Calculated properties

According to GW (G0W0@r2SCAN), Rb6H4ClF in C2/m (on the lattice of K6H4ClF) has a calculated direct band gap of 6.006 eV. At the Hartree-Fock level, rhombohedral Cd₅Zn₂Te₇ (cadmium zinc telluride) in R3m shows a calculated direct band gap of 7.301 eV. At the HSE06 hybrid DFT level, monoclinic GeSc₂S₄ in C2/m (cell parameters taken from GeIn₂S₄) shows a calculated direct band gap of 1.968 eV. At the HSE06+D3 level, monoclinic SnS₂ (tin sulfide) in P2₁/c shows a calculated direct band gap of 3.051 eV. When SnS2 (CdI2 type (C6), P-3m1) is measured, the smallest direct gap is 2.88 eV (direct transition, optical absorption). At the GW (G0W0@r2SCAN) level, B1 YN (-1.5% equibiaxial strain in (111), other strain components zero) shows a calculated direct band gap of 1.128 eV. As measured, unstrained YN (Fm-3m) has a smallest direct gap of 1.45 eV (powder, optical absorption edge). According to EV93, C10H8N6 in P21/c has a calculated direct band gap of 3.397 eV. According to mBEEF, rhombohedral ZnPb₄SeTe₄ in R3m has a calculated direct band gap of 1.360 eV. According to HSE06 hybrid DFT, orthorhombic Al₄SrBaO₄Se₄ in C222 has a calculated direct band gap of 3.864 eV. At the DD-RSH-CAM level, alpha-KrF₂ in I4/mmm (1.5 GPa) shows a calculated direct band gap of 8.741 eV. At the DFT (PBEsol) level, rhombohedral IrBO₃ in R-3c shows a calculated direct band gap of 1.713 eV. According to HSE06 hybrid DFT, orthorhombic Ga₂Al₃N₅ (gallium aluminum nitride) in Imm2 (under +4.5% shear between [001] and [100]) has a calculated direct band gap of 4.309 eV, an elastic strain energy of 12.30 meV per atom and a shear stress of 8.132 GPa. Experiment gives Al0.6Ga0.4N (alloy, wurtzite, P63mc) a band gap of 4.72 eV (film, 295 K, optical transmission). At the DFT (PBEsol) level, trigonal MgZn₅Te₆ (magnesium zinc telluride) in P3m1 shows a calculated direct band gap of 1.299 eV. According to TPSS, K2NaTa3O9 in P-3m1 (-2.4% biaxial strain in the (0001) plane) has a calculated direct band gap of 2.535 eV. At the HSE06+D3(BJ) level, Zr2I5F in Amm2 shows a calculated direct band gap of 0.967 eV. According to HSE12s, PbZrO3 in R-3c has a calculated direct band gap of 3.896 eV. At the HSE06 hybrid DFT level, monoclinic Cu₂InAlO₄ (copper indium aluminum oxide) in P2/m (-0.5% equibiaxial strain in (100)) shows a calculated direct band gap of 2.248 eV. According to GAM, SiO2 in P21/c (-3% biaxial strain in the (001) plane) has a calculated direct band gap of 5.662 eV. As measured, unstrained SiO2 (P42/mnm) has an optical gap of 8.75 eV (single crystal, 290 K, optical absorption threshold). According to r2SCAN meta-GGA, Zn2MoO4 in C2/c (+1.2% uniaxial strain along [010]) has a calculated direct band gap of 0.804 eV. According to HSE03, wolframite NbInO₄ has a calculated direct band gap of 4.665 eV and a median energy of optical transitions of 8.520 eV. At the HSE06 hybrid DFT level, MgZrO3 in R-3c shows a calculated direct band gap of 5.795 eV. At the evGW@r2SCAN level, PbBr2 in Pnma (on the lattice of PbCl2) shows a calculated direct band gap of 4.434 eV. According to r2SCANh, monoclinic LuScTa₂O₈ (lutetium scandium tantalum oxide) in P2 (+1.5% equibiaxial strain in (100), other strain components zero) has a calculated direct band gap of 5.427 eV. According to HSE06 hybrid DFT, hexagonal CuZnAs (copper zinc arsenide) in P6₃mc (remark: doubtful) has a calculated direct band gap of 0.304 eV. According to r2SCAN meta-GGA, tetragonal MgCa₂Si₂Se₇ in P-42₁m has a calculated direct band gap of 2.755 eV. According to HSE06 hybrid DFT, rhombohedral PtHgF₆ (platinum mercury fluoride) in R-3 has a calculated direct band gap of 3.725 eV. According to rVV10, triclinic C₈H₁₂N₄ in P-1 (-1.2% [001] uniaxial strain) has a calculated direct band gap of 3.001 eV. At the HSE06+D3(BJ) level, triclinic C₂Cl₁₆Si₆ in P-1 shows a calculated direct band gap of 5.936 eV. According to DFT (PBEsol), tetragonal Al₂SSe₂ in I4₁md (-1.2% [110] uniaxial strain) has a calculated direct band gap of 2.453 eV. At the evGW@r2SCAN level, rhombohedral GaInSSe in R3m (-0.8% equibiaxial strain in (0001)) shows a calculated direct band gap of 2.087 eV. According to HISS, triclinic C₇H₅NS₅ in P-1 (-1% [100] uniaxial strain) has a calculated direct band gap of 2.167 eV. At the HSE06 hybrid DFT level, Cu2CdSiSe2Te2 in Fmm2 shows a calculated direct band gap of 1.205 eV. At the HSE06 hybrid DFT level, monoclinic LuYH₂O₂S₂ in Pm (+1.2% equibiaxial strain in (001)) shows a calculated direct band gap of 4.268 eV, a mh* (harmonic average over directions) of 0.988 mₑ and a median energy of optical transitions of 8.100 eV.